Formula & Space group & Case & Functional & Calculated minimum direct energy gap [eV] & observed \\
\hline
wurtzite zinc sulphide & P63mc & biaxial ε_∥ = -3.6%, (11-20) plane & PBE+D3 & 2.549 & unstrained ZnS (2H, P63mc): band gap 3.91 eV (2 K, gap at Gamma) \\
orthorhombic ordered AlAs0.75Sb0.25 & Amm2 & - & PBE+D3 & 0.791 & - \\
Ta2O5 & I4/mmm & - & rSCAN & 1.745 & Ta2O5 (Amm2): band gap 4.0 eV (powder, diffuse reflectance) \\
monoclinic ordered GeS0.25Se0.5Te0.25 & Pm & - & PBE0@PBE & 1.886 & - \\
nantokite (cuprous chloride) & - & zinc-blende starting geometry & GW (G0W0@PBE) & 1.693 & band gap 3.39 eV (γ) \\
SbCl3 (antimony(III) chloride) & - & atomically thin sheet & DFT (PBE) & 2.882 & - \\
monoclinic ordered TiGe0.5Si0.5O4 & C2/m & fixed Sn2GeSiO8 cell & DFT (PBEsol) & 0.881 & - \\
trigonal ordered KTa0.5Nb0.5O3 & P-31c & - & HSE06@PBE & 5.819 & - \\
Ge3Si3N8 & Pm & +1.5% biaxial strain in the (001) plane & HSE06@PBE & 4.801 & - \\
ordered In0.5Ga0.5S & - & atomically thin sheet, fixed InGaSe2 cell & GLLB-SC & 2.276 & - \\
tetragonal NaBiSn2O6 & P4mm & - & HSE06 hybrid DFT & 3.262 & - \\
tetragonal Cs2PbSnCl6 & P4/m & pressurized to 4 GPa & PBEsol+D3 & 0.648 & - \\
CuAu-ordered GaP0.5As0.5 & - & biaxial ε_∥ = +1%, (001) plane & GW (G0W0@PBE) & 1.152 & GaP0.5As0.5 (alloy, F-43m): smallest direct gap 2.04 eV (polycrystal, 1e+17 carriers per cm³, 300 K, electroreflectance) \\
trigonal YGa2Al3N6 & P3m1 & +3% biaxial strain parallel to (11-20), zero out-of-plane strain & DFT (PBEsol) & 1.736 & - \\
KH & Fm-3m & - & GW (G0W0@PBE) & 6.108 & - \\
RbThCuS3 & Cmcm & - & r2SCAN+D4+SOC & 2.287 & - \\
MgZn2O3 & P3m1 & - & DFT (PBE) & 1.167 & MgZn2O3 (alloy, P63mc): band gap 3.99 eV (film, optical transmission) \\
tetragonal perovskite BTO & - & - & PBEsol0 & 4.284 & smallest direct gap 3.05 eV (tetragonal, single crystal, 298 K, from k^2 extrapolation, optical absorption edge) \\
trigonal CsAu3O2 & P-3m1 & biaxial ε_∥ = -1.5%, (10-10) plane & DFT (PBE) & 1.913 & - \\
hexagonal Cs2Pt (cesium platinide) & P63/mmc & - & HSE06 hybrid DFT & 2.643 & - \\
orthorhombic KLaZr2O6 & Pmm2 & pressurized to 8 GPa & HSE06@PBE & 5.288 & - \\
rhombohedral ordered CdS0.6Se0.4 & R3m & - & DFT (PBEsol) & 0.616 & - \\
cubic zirconium dioxide & Fm-3m & - & PBE0@PBE & 6.417 & ZrO2 (monoclinic, P21/c): smallest direct gap 5.3 eV (electron energy loss spectroscopy) \\
rhombohedral AgCu3O2 & R-3m & - & DFT (PBEsol) & 0.774 & - \\
alpha-SnS & Pnma & +1% uniaxial strain along [001], other dimensions held & revPBE & 0.962 & unstrained SnS (orthorhombic, Pnma): smallest direct gap 1.3 eV \\
low cristobalite (silicon dioxide) & - & - & HSE06+D4 & 7.371 & SiO2 (P42/mnm): optical gap 8.75 eV (single crystal, 290 K, optical absorption threshold) \\
trigonal ordered Rb0.5Na1.5O & P-3m1 & fixed RbAg3O2 cell & r2SCAN+D3(BJ) & 0.530 & - \\
tetragonal ordered BaZr0.5Ti0.5O3 & P4/mmm & - & HSE06 hybrid DFT & 3.748 & - \\
tetragonal ordered Hf0.75Zr0.25O2 & P-4m2 & biaxial ε_∥ = +1%, (110) plane & DFT (PBE) & 4.337 & - \\
Ba2BiTaO6 & R-3 & +3% biaxial strain in the (10-10) plane, other dimensions held & PBE0@PBE & 4.414 & Ba2BiTaO6 (R-3): band gap 3.2 eV (film, 40 nm, optical absorption) \\
MgGeO2 & Cmc21 & +0.75% uniaxial strain along [010] & DFT-LDA & 2.252 & - \\
ZnO & P42/mnm & - & GW (G0W0@PBE) & 1.970 & ZnO (P63mc): band gap 3.2 eV (300 K) \\